Calculations on rhombohedral Al2Sc3N2 in R-3m, #166 with r²SCAN yield a magnetic moment per atom of 0.00 μB per atom.

With r2SCAN+rVV10, we obtain for the monoclinic TaNaTe2 (001) surface in P2_1/m, #11 a surface formation energy of 0.51 J/m2.

Calculations on a P_S center in tetragonal BeCdS2 in P4_12_12, #92 with the study of a defect (r2SCAN+rVV10, along one configuration coordinate) yield a Huang-Rhys factor of the defect of 13.8 and a width of the acceptor-related luminescence band at room temperature of 0.42 eV.

Calculations on cubic Ru4Ag4O13 in F-43m, #216 with r²SCAN yield a volume of 12.3 Å3/atom.

With r²SCAN, we obtain for monoclinic NdPrLi2Te4 in P2/m, #10 a shear modulus of elasticity of 18 GPa and a tensile modulus of 46 GPa.

Calculations on the monoclinic TiZnN2 (011) surface in Pm, #6 with r2SCAN+rVV10 (remark: may be polar) yield a surface formation energy of 1.97 J/m2.

With HSE06, we obtain for monoclinic ZnCu3LiSi2S7 in Cc, #9 a volume of 18.4 Å3/atom.

Calculations on triclinic Ti9Ni7O24 in P1, #1 with r2SCAN+U yield a volume of 10.2 Å3/atom.

With r²SCAN, we obtain for the monoclinic WCa4O7 (100) surface in P2_1, #4 (remark: perhaps lowered by a distortion) a surface formation energy of 0.99 J/m2.

With HSE06, we obtain for Ag2O in Fd-3m a calculated minimum direct band gap of 2.16 eV and a calculated electronic band gap E_g with SOC included of 2.02 eV. When Ag2O (Pn-3m) is measured, the band gap is 1.46 eV and the band gap is 1.2 eV (approximate value).

Calculations on NaAuIn3Pb in P4/nmm with r²SCAN yield a compression modulus of 36 GPa.

Calculations on Na2Cu2MgSi2Se6 in C2 with r2SCAN+rVV10 yield a calculated bandgap of 2.03 eV.

With HSE06, we obtain for KHC2O in P1 a calculated minimum direct band gap of 0.71 eV.

With r2SCAN+rVV10, we obtain for As6S5 in P1 a shear modulus of elasticity of 5 GPa and a tensile modulus of 13 GPa.

Calculations on orthorhombic YYb2LiSeS3 in Pnma, #62 with r²SCAN yield a theoretical density of 5.83 g/cm³, an energy above the convex hull of competing phases of 14 meV per atom, a cohesive energy of 4.88 eV per atom and a DOS at the Fermi level of 0.29 per eV per atom.

With r²SCAN, we obtain for tetragonal Co8Fe6NaSb2 in P4/mmm, #123 (remark: the magnetic order is undecided) a highest magnetic moment on any atom of 3.06 μ_B, a spontaneous magnetization of 1.48 T, an absolute DOS spin polarization at E_F of 36 % and a FM stabilisation energy against the most favourable competing order of 0.0 meV per magnetic atom.

Calculations on orthorhombic Ni4GeO6 in Pmma, #51 with r2SCAN+U yield a surface energy weighted by Wulff facet area fractions of 0.76 J/m2, a Wulff area ratio A_{hkl}/A_total for the dominant form of 62 %, a Wulff shape flatness of 3.28, an elongation of the equilibrium crystal shape of 1.03, a sphericity Ψ of the equilibrium particle shape of 0.69 and a 5 nm particle formation energy of -1.329 eV per atom.

With HSE06 (on a learned potential's structures, which DFT didn't relax again where its forces were small, with any size correction from that potential's own relaxations, and in HSE06's lattice), we obtain for orthorhombic TiLuCaO4F in Pnma, #62 (ion: O, by: vacancy, directions: 1) (remark: here with no correction for the supercell's size) an activation energy for oxygen migration by the vacancy mechanism along the most favourable path, calculated with HSE06 of 0.36 eV.

Calculations on LuHf2O5I in P21/c with DD-r2SCANH with spin-orbit coupling yield a difference between the lowest direct and fundamental band gaps (E_dir − E_g) in DD-r2SCANH of 0.08 eV.

With r2SCAN+rVV10, we obtain for triclinic Hg10MgEuSe4S8 in P1, #1 a formation energy per atom of -0.48 eV per atom.

With the RPA on parting layers (on PBEsol's orbitals, with r2SCAN+D4's spacing and relaxation), we obtain for monoclinic Mo3AlSi2ON8H3 in Cm, #8 an E_exf (RPA) of 24.4 meV/Å^2.

With r²SCAN, we obtain for monoclinic Ni2ZrHf2 in C2/m, #12 a volume of 17.6 Å3/atom.

Calculations on tetragonal NH4ZnF3 in P-4m2, #115 with HSE06 yield a magnetic moment per atom of 0.00 μB per atom.

With HSE06, we obtain for monoclinic Bi2Sr2O2S3 in C2/m, #12 a calculated bandgap of 2.08 eV.

With G0W0 from r2SCAN, we obtain for double perovskite Ba2YSbO6 in Fm-3m (start: r²SCAN) a lowest direct QP gap from one-shot GW starting from r2SCAN of 6.35 eV and a r2SCAN-based G0W0 direct–fundamental gap difference of 0.00 eV.

Calculations on orthorhombic RaSi in P2_12_12_1, #19 with r²SCAN yield a theoretical density of 6.16 g/cm³, an energy above the convex hull of competing phases of 50 meV per atom and a cohesive energy of 3.36 eV per atom.

Calculations on orthorhombic CuMg2 in Fddd, #70 with r²SCAN yield a formation energy per atom of -0.10 eV per atom. In experiments on it, the formation enthalpy is -29.41 kJ/mol, or -0.1016 eV/atom (calorimetry).

Calculations on trigonal V4Ta2O9 in P-3c1, #165 with r²SCAN yield a compression modulus of 181 GPa.

Calculations on alpha-MoO3 with r2SCAN+U yield a formation energy per atom of -1.84 eV per atom. In the lab, it shows a formation enthalpy of -745.6 kJ/mol (MoO3 type, 298 K).

Calculations on tetragonal Ga2Pd5Sc in I4/mmm, #139 with r²SCAN yield a magnetic moment per atom of 0.00 μB per atom.

Calculations on the (110) surface of Ag2HgSnSe3S in Cm with HSE06, as a correction to r2SCAN+rVV10 yield a HSE06 E_vac − E_VBM at the most stable surface of 5.79 eV and a HSE06 electron affinity of 5.19 eV.

With r2SCAN+rVV10, we obtain for Cd2In2Se5 in Pm an exfoliation energy (E_exf) of 16.9 meV/Å^2 and an exfoliation energy E_exf (dispersion term omitted) of 3.4 meV/Å^2.